Computed values

TiFe2Al in P4/mmm by LDA => net moment 0.00 μB per atom [experiment: TiFe2Al (phase not stated): saturation moment per atom = 0.0275 μB (4.2 K)]
Hf₃FeRh₂ in P4/mmm, tetragonal by r²SCAN => density of states within about 0.2 eV of the Fermi level 0.662 states/eV per atom, spin polarisation near the Fermi level 20.38 %, largest spin moment on one atom 1.667 μB
CaLaFe₄Si₄ in P4/mmm, tetragonal, constrained to the CaLaFe₄Ge₄ lattice by GGA-PBEsol => density of states within about 0.2 eV of the Fermi level 0.917 states/eV per atom, shear modulus (Hill average) 60.59 GPa, Young's modulus (Hill average) 142.4 GPa, elastic constant C11 183.9 GPa, elastic constant C12 42.35 GPa, elastic constant C13 39.20 GPa
LiFeHfSnO₆ in R3, rhombohedral by r2SCAN+rVV10 (remark: not the ground state) => largest spin moment on one atom 4.063 μB
Sc₃CoZn₂ in P4/mmm, tetragonal by PET-OMat-S (machine-learned potential) => elastic constant C44 47.92 GPa, Poisson's ratio (Hill average) 0.304, longitudinal speed of sound in a polycrystal 5.086 km/s, transverse speed of sound in a polycrystal 2.701 km/s, elastic Debye temperature 345.5 K
WRh₄ in I4/m, tetragonal by r²SCAN => density 14.01 g/cm³, mean distance to the nearest neighbour 2.681 Å, lattice constant a 6.054 Å, lattice constant c 3.852 Å, mean distance from the Rh site to its 12 nearest neighbours 2.715 Å
C₂N₂S₂Se in Pnma, orthorhombic, pressurized to 1 GPa by rVV10 => volume 18.1 Å³ per atom [experiment: C2N2S2Se (Pnma) at ambient pressure: volume = 20.37 Å³/atom (diffraction)]
Ta₂Mo₅ in C2/m, monoclinic by PET-OMAD-S (machine-learned potential) => energy of formation -0.13 eV per atom
ordered In₀.₈Al₀.₁Ga₀.₁P₀.₆Sb₀.₄ in C2, monoclinic, +1.5% [100]/[010] shear strain by HSE => computed smallest direct gap 0.589 eV, energy relative to the unstrained cell 0.774 meV/atom, shear stress 0.591 GPa
Gd₂CN₂O₂ in P3̄m1, trigonal, (0001) in-plane biaxial strain of +1.6% by HSE => largest spin moment on one atom 6.846 μB
Ti₂FeAuCo₂Al₂ in P4̄m2, tetragonal by SevenNet-l3i5 (machine-learned potential) (remark: not the ground state; doubtful: it relaxed to a cell whose proportions differ from the given one's by over 8%) => elastic constant C44 64.84 GPa, Poisson's ratio (Hill average) 0.359, longitudinal speed of sound in a polycrystal 5.053 km/s, transverse speed of sound in a polycrystal 2.371 km/s, elastic Debye temperature 335.2 K
FePtCuNi₂ in Pm, monoclinic, ordered, space group Pm, 43% unlike pairs by GGA-PBEsol => computed band gap 0.00 eV
Al5N2As3 in R3m by GGA-PBEsol => computed band gap 0.00 eV
Ge₂ZnO₂Cl₂ in C2/m, monoclinic by r2SCAN+rVV10 => energy of formation -1.29 eV per atom
HfNb3In2 in P1, -2% biaxial strain in the (001) plane by r²SCAN => density of states within about 0.4 eV of the Fermi level 0.702 states/eV per atom, energy relative to the unstrained cell 11.09 meV/atom, mean in-plane stress, positive in tension -4.707 GPa
PbSn₂HgTe₄ in P2/m, monoclinic by r²SCAN => lattice constant a 7.778 Å, lattice constant b 4.493 Å, lattice constant c 7.781 Å, density 7.513 g/cm³, mean distance to the nearest neighbour 3.152 Å